Computed values

[DD-RSH-CAM with spin-orbit coupling] orthorhombic Ba2CdAs2 (Ibam): theoretical electronic band gap = 1.26 eV
[HSE06] monoclinic La4Mg3O9 (Cc): theoretical electronic band gap = 4.67 eV
[DD-r2SCANH with spin-orbit coupling] Li2ZnSnS4 (I-4): theoretical electronic band gap = 4.03 eV; vs experimental value: Li2ZnSnS4 (Pc): band gap 2.87 eV (powder, diffuse reflectance)
[HSE06] cubic Cd3BeS4 (P-43m): theoretical electronic band gap = 2.80 eV
[G0W0 with spin-orbit coupling] orthorhombic GeS: theoretical electronic band gap = 1.82 eV; vs experimental value: band gap 1.65 eV
[G0W0 with spin-orbit coupling] cubic Mg3HgSe4 (P-43m): theoretical electronic band gap = 2.83 eV
[r2SCAN] Zr3TaN2 (Cmcm): theoretical electronic band gap = 0.00 eV
[HSE06] monoclinic Cu2In2TeS3 (C2): theoretical electronic band gap = 1.05 eV
[HSE06] orthorhombic BaLaZnTe3 (Pnma): theoretical electronic band gap = 0.00 eV
[HSE06] rhombohedral Sn8Te7S (R3m): theoretical electronic band gap = 0.00 eV
[HSE06] monoclinic Ca6Pt2N (P21/c): theoretical electronic band gap = 0.00 eV
[r2SCAN] α-ZrSb2: theoretical electronic band gap = 0.00 eV
[r2SCAN] MoMn2P12 (C2/c): theoretical electronic band gap = 0.25 eV
[HSE06] monoclinic Be2Sn2AsP3 (C2): theoretical electronic band gap = 1.48 eV
[HSE06] orthorhombic CaYGa3O7 (Cmm2): theoretical electronic band gap = 4.95 eV
[DD-r2SCANH with spin-orbit coupling] cubic In3AlAs4 (P-43m): theoretical electronic band gap = 1.03 eV
[r2SCAN] BaSi2O2N2 (Pbcn): theoretical electronic band gap = 3.52 eV; vs experimental value: BaSi2O2N2 (phase not stated): band gap 6.6 eV
[r2SCAN] Rh2SnAs (Pmn21): theoretical electronic band gap = 0.00 eV
[r2SCAN] monoclinic KCr3S5 (C2/m): theoretical electronic band gap = 1.34 eV
[G0W0 with spin-orbit coupling] tetragonal ZnBeTe2 (P-4m2): theoretical electronic band gap = 2.71 eV
[HSE06] orthorhombic SrGa2B2O7 (Cmcm): theoretical electronic band gap = 6.02 eV
[HSE06] tetragonal LiCuAl2Te4 (I-4): theoretical electronic band gap = 2.58 eV
[PBE0] Ba16Hf7RuO32 (P4/mmm): theoretical electronic band gap = 3.13 eV
[HSE06] tetragonal Y4TaN5 (I4): theoretical electronic band gap = 0.00 eV
[HSE06] hexagonal KMgSb (P63/mmc): theoretical electronic band gap = 1.71 eV
[r2SCAN] triclinic NaGaTe2 (P1), non-spin-polarized: theoretical electronic band gap = 0.78 eV
[HSE06] rhombohedral RbLuSe2 (R-3m): theoretical electronic band gap = 2.77 eV
[r2SCAN] ZnTe: theoretical electronic band gap = 1.79 eV; vs experimental value: band gap 2.3 eV (zincblende)
[r2SCAN+U+rVV10] perovskite NdCrO3 (remark: 4f levels left out): theoretical electronic band gap = 2.95 eV; vs experimental value: optical gap 3.1 eV (at room temperature, from a Tauc plot of absorption, on a polycrystal)
[HSE06] rhombohedral Zr3WN6 (R3): theoretical electronic band gap = 2.27 eV
[HSE06] orthorhombic LaBN (Cmcm): theoretical electronic band gap = 0.00 eV
[HSE06] orthorhombic Bi2WO6 (Aea2): theoretical electronic band gap = 3.09 eV